Computed values

Mo / GGA-PBE / lattice constant a: 3.159 angstrom / calculated density: 10.10 g/cc / average distance from each atom to its closest neighbor: 2.736 angstrom [lab value: a = 3.147 Å (bcc, high-purity compact metal), density = 10.2 g/cm³ (cubic)]
wurtzite LiBr, -3% uniaxial strain along [1-100] / B3PW91 / calculated E_gap: 6.62 eV [lab value: unstrained LiBr (NaCl structure, Fm-3m): band gap = 7.6 eV]
NbWS4 (space group P-6m2) / PBE+D3(BJ) / calculated density: 6.225 g/cc / average distance from each atom to its closest neighbor: 2.435 angstrom / lattice constant a: 3.225 angstrom / c-axis lattice parameter: 12.00 angstrom / mean distance between the niobium site and the 6 closest atoms: 2.448 angstrom
In3GaO6 (space group R3) / GGA-PBE / lattice constant a: 5.455 angstrom / c-axis lattice parameter: 14.45 angstrom / calculated density: 6.827 g/cc / average distance from each atom to its closest neighbor: 2.077 angstrom / minimum distance from O to its nearest neighbors: 1.997 angstrom / largest O–ligand distance in the first coordination shell: 2.311 angstrom
reidite (ZrSiO4), -1% biaxial strain in the (001) plane / rigid-ion Morse (force field) / mean atomic volume: 9.8 Å³/atom [lab value: unstrained ZrSiO4 (I41/a): volume = 10.09 Å³/atom (diffraction)]
Al5NP3As (space group Imm2) / GGA-PBEsol (remark: without LO-TO splitting) / highest Γ-point phonon frequency: 509 1/cm
SnPtS2Se2, two-dimensional crystal, -1.2% biaxial strain in its plane / RPBE / mh* (harmonic average over directions): 0.417 m_e
Mg2GeSiN4 (space group Pc), -2% uniaxial strain along [100] / rSCAN / mh* (harmonic average over directions): 1.504 m_e
MoSeTe (space group P-3m1), +1.2% biaxial strain in the (0001) plane / rev-vdW-DF2 / electron effective mass: 0.60 m_e
rock salt InSb (space group Fm-3m) / GGA-PBE (remark: doubtful) / mean Fermi velocity ⟨vF⟩: 9.609 10⁵ m/s
Sr2PbO4 (space group Pbam) / r²SCAN+D3(BJ) / electron effective mass: 0.39 m_e
L12 Au3Ni (space group Pm-3m) / r²SCAN (remark: doubtful) / average DOS within approximately ±0.2 eV of the Fermi level: 0.578 states/eV per atom
W2MoSi6 (space group C2/m), -1.5% biaxial strain in the (001) plane / GGA-PBE / average DOS within approximately ±0.2 eV of the Fermi level: 0.090 states/eV per atom / energy difference ΔE with respect to the unstrained lattice: 10.22 meV atom⁻¹ / average in-plane normal stress (+ tensile, − compressive): -8.091 GPa
double perovskite Ba2ZnMoO6, at 12 GPa / GGA-PBE / orientationally averaged electronic relative permittivity εr,∞: 5.358 / n_avg (long-wavelength limit, mean over directions): 2.315 / linear birefringence (e-ray index minus o-ray index): 0.000
CrMnO4 (space group Cmmm), -0.75% uniaxial strain along [100] / PET-OMat-S (machine-learned potential) / energy difference ΔE with respect to the unstrained lattice: 0.673 meV atom⁻¹ / tension-positive uniaxial stress: -2.959 GPa
MgCdGa4O8 (space group F-43m), -1% biaxial strain in the (001) plane / SevenNet-0+D3(BJ) (machine-learned potential) / mean atomic volume: 11.1 Å³/atom
MnWO4 (space group P2/c), +4.5% biaxial strain in the (100) plane / SevenNet-0 (machine-learned potential) / mean atomic volume: 12.7 Å³/atom [lab value: unstrained MnWO4 (P2/c): volume = 11.53 Å³/atom (diffraction)]
Ga4Te (space group P-421c) / PET-OMat-S (machine-learned potential) (remark: doubtful: it relaxed to a cell whose proportions differ from the given one's by over 8%) / formation energy: 0.04 eV per atom
SiGe2C (space group P-4m2), +1.5% uniaxial strain along [100] / PET-MAD-S 1.6 (machine-learned potential) / frequency of the lowest Γ-point optical mode (negative values denote imaginary frequencies): 143.0 1/cm
WMo6 (space group Fmmm), +1.5% biaxial strain in the (001) plane / GGA-PBE / average DOS within approximately ±0.2 eV of the Fermi level: 0.562 states/eV per atom
ZrSn2S6, two-dimensional crystal / GGA-PBE / average distance from each atom to its closest neighbor: 2.578 angstrom / out-of-plane distance between the outermost atoms: 2.971 angstrom / lattice constant a: 3.684 angstrom / lattice parameter b: 19.30 angstrom / mean distance between the zirconium site and the 6 closest atoms: 2.589 angstrom
BaMnCu2 (space group P4/mmm) / SevenNet-l3i5 (machine-learned potential) / frequency of the lowest Γ-point optical mode (negative values denote imaginary frequencies): 81.99 1/cm
TaRu3 (space group Pm-3m) / PET-OMat-S (machine-learned potential) / bulk modulus: 257 GPa
InAlP2 (space group P-4m2), -1% biaxial strain in the (001) plane / rVV10 / energy difference ΔE with respect to the unstrained lattice: 1.551 meV atom⁻¹ / average in-plane normal stress (+ tensile, − compressive): -1.052 GPa
CdGeSe2 (space group P-6m2) / LDA / calculated E_gap: 0.00 eV
Hf2TiS3Se3 (space group P3m1) / PET-OMAD-S+D3(BJ) (machine-learned potential) / GH: 34.33 GPa / isotropic Young's modulus in the Voigt–Reuss–Hill (VRH) scheme: 83.12 GPa / single-crystal elastic constant C11: 124.6 GPa / single-crystal elastic constant C12: 26.05 GPa / single-crystal elastic constant C13: 18.83 GPa / single-crystal elastic constant C33: 70.95 GPa
NiAgCu2In2 (space group P-6m2), at 4.5 GPa / SevenNet-0 (machine-learned potential) / mean atomic volume: 15.5 Å³/atom
Cd2Hg3S3Se2 (space group R3m) / HSEsol / calculated smallest direct gap: 0.454 eV
Li2NiIn (space group F-43m) / GGA-PBEsol / calculated density: 5.424 g/cc / average distance from each atom to its closest neighbor: 2.651 angstrom / lattice constant a: 6.122 angstrom / mean distance between the nickel site and the 8 closest atoms: 2.651 angstrom
Sn4GeS3Te2 (space group R3m), -0.5% biaxial strain in the (0001) plane / GGA-PBE / lattice constant a: 4.205 angstrom / c-axis lattice parameter: 53.02 angstrom / calculated density: 5.515 g/cc / average distance from each atom to its closest neighbor: 2.888 angstrom / minimum distance from S to its nearest neighbors: 2.716 angstrom / largest S–ligand distance in the first coordination shell: 3.080 angstrom
Cu2ScAlO4 (space group C2/m), +0.5% uniaxial strain along [010] / r²SCAN / energy difference ΔE with respect to the unstrained lattice: 0.140 meV atom⁻¹ / tension-positive uniaxial stress: 1.044 GPa
Ta2TiSi6 (space group C222) / r²SCAN / average DOS within approximately ±0.2 eV of the Fermi level: 0.220 states/eV per atom